{"formula": "InGaNSb", "sg": "P3m1", "xc": "PBE+D3(BJ)", "volume per atom [Å3/atom]": 22.0}
{"formula": "orthorhombic Al₆CoIr₅", "sg": "Cmmm", "case": "-2% uniaxial strain along [100]", "xc": "DFT-PBE", "calculated electronic band gap [eV]": 0.00}
{"formula": "orthorhombic CoW", "sg": "Pmma", "xc": "RPBE", "mean density of states in a window of roughly ±0.2 eV centred on EF [states/eV per atom]": 0.910, "mean Fermi velocity ⟨vF⟩ [10⁵ m/s]": 3.549}
{"formula": "hexagonal MnTe", "sg": "P6₃/mmc", "case": "at 3 GPa", "xc": "DFT (LDA)", "mean density of states in a window of roughly ±0.2 eV centred on EF [states/eV per atom]": 1.176, "mean Fermi velocity ⟨vF⟩ [10⁵ m/s]": 2.458, "spin polarisation of the electronic states near the Fermi level [%]": -22.60, "largest atomic spin magnetic moment [μ_B]": 1.494, "measured": "MnTe (P63/mmc) at ambient pressure: ordered moment 4.62 μB (single crystal, for Mn, 2 K, single-crystal neutron diffraction)"}
{"formula": "Ba4CdO5", "sg": "I4/mmm", "xc": "SevenNet-0 (machine-learned potential)", "softest optical mode frequency at q = 0 (negative if unstable) [cm-1]": -162.1}
{"formula": "rhombohedral ordered CdS₀.₅Se₀.₅", "sg": "R3m", "xc": "DFT-r2SCAN", "volume per atom [Å3/atom]": 27.1}
{"formula": "monoclinic ordered Ge₀.₁₈₇₅Si₀.₈₁₂₅", "sg": "Pm", "xc": "DFT-PBEsol", "mh* (harmonic average over directions) [m0]": 0.185}
{"formula": "hcp Al", "xc": "r2SCAN+D3(BJ)", "K0 [GPa]": 93, "measured": "Al (Fm-3m): bulk modulus 76 GPa (polycrystal, average value)"}
{"formula": "SiO2", "sg": "P213", "xc": "DFT (LDA)", "remark": "doubtful", "cell length a [Å]": 7.020, "measured": "a = 7.16 Å (β-cristobalite)"}
{"formula": "trigonal ordered ZnS₀.₇₅Se₀.₂₅", "sg": "P3m1", "case": "+1% biaxial strain in the (0001) plane", "xc": "PET-OMat-S (machine-learned potential)", "volume per atom [Å3/atom]": 21.3}
{"formula": "cubic Cl₆K₂Ta", "sg": "Fm-3m", "case": "at 2 GPa", "xc": "RPBE", "mean density of states in a window of roughly ±0.2 eV centred on EF [states/eV per atom]": 0.716}
{"formula": "orthorhombic F₇Na₂NiSb", "sg": "Imma", "xc": "DFT-r2SCAN", "total magnetic moment per atom [μB per atom]": 0.00}
{"formula": "tetragonal K₂NbO₆V", "sg": "P4/mmm", "xc": "SevenNet-0 (machine-learned potential)", "volume per atom [Å3/atom]": 12.5}
{"formula": "LuCo6Sn6", "sg": "P6/mmm", "xc": "DFT-PBE", "cell length a [Å]": 5.367, "unit-cell edge length c [Å]": 8.559}
{"formula": "monoclinic CdS₂Sn", "sg": "Cm", "xc": "PBE+D3(BJ)", "calculated electronic band gap [eV]": 0.22}
{"formula": "trigonal ordered W₀.₅Mo₀.₅N", "sg": "P-3m1", "case": "-1.5% biaxial strain in the (0001) plane, other dimensions held", "xc": "PW91", "mean density of states in a window of roughly ±0.2 eV centred on EF [states/eV per atom]": 0.440, "mean Fermi velocity ⟨vF⟩ [10⁵ m/s]": 7.381}